We ran DFT-PBEsol on Cs3CdTe3 [C2/m] and found that its net magnetic moment μ is 0.00 μ_B/atom. When ZrS [P63/mmc] is calculated with r²SCAN+rVV10, the density ρ is 5.82 g/cm3, the energy above the convex hull of competing phases is 103 meV/atom, the E_coh is 6.33 eV per atom and the density of states at the Fermi energy is 0.41 per eV per atom. When tetragonal Ag8Cu8Zn8Sn7OsSe32 [I-4, no. 82] is calculated with r²SCAN+rVV10, the bulk modulus is 63 GPa. We ran DFT-r2SCAN on tetragonal Hf3Te [I-4, no. 82] and found that its ΔE for the lowest-energy site swap of two unlike atoms is 2.12 eV. We ran DFT-r2SCAN on tetragonal perovskite TiSnO3 [P4mm] and found that its elastic shear modulus is 41 GPa and its tensile modulus is 103 GPa. When orthorhombic NbCoRu [Imma, no. 74] is calculated with DFT-r2SCAN, the E_f is -0.09 eV per atom. When Co3PdTe8 [C2/m] (pH: 0) is calculated with a Pourbaix diagram (r²SCAN+rVV10, with tabulated energies of ions and oxides), the Gibbs free energy relative to the stable Pourbaix phases at 0 V and pH 0 is 0.08 eV per atom, the fraction of non-O, non-H atoms dissolved or released as gas at pH 0 and 0 V is 25 % and the volume ratio of oxygen-containing solid products to the parent phase at pH 0 and 0 V is 0.0. When orthorhombic FeCo2Ge2 [Pmma, no. 51] is calculated with DFT-r2SCAN, the E_f is -0.06 eV per atom. We ran r²SCAN+rVV10 on monoclinic AgCuIn2Te2Se2 [C2, no. 5] and found that its bulk modulus is 53 GPa. We ran r²SCAN+rVV10 on monoclinic Ag2HgGeTeS3 [Cm, no. 8] and found that its density ρ is 6.06 g/cm3, its energy above the convex hull of competing phases is 41 meV/atom and its E_coh is 3.08 eV per atom. We ran DFT-r2SCAN on cubic FeCo7 [Im-3m, no. 229] and found that its bulk modulus is 208 GPa. When trigonal La12Ag3InGe4S28(10-12) [P3, no. 143] is calculated with DFT-r2SCAN (remark: perhaps lowered by a distortion), the surface energy γ is 0.60 J m⁻².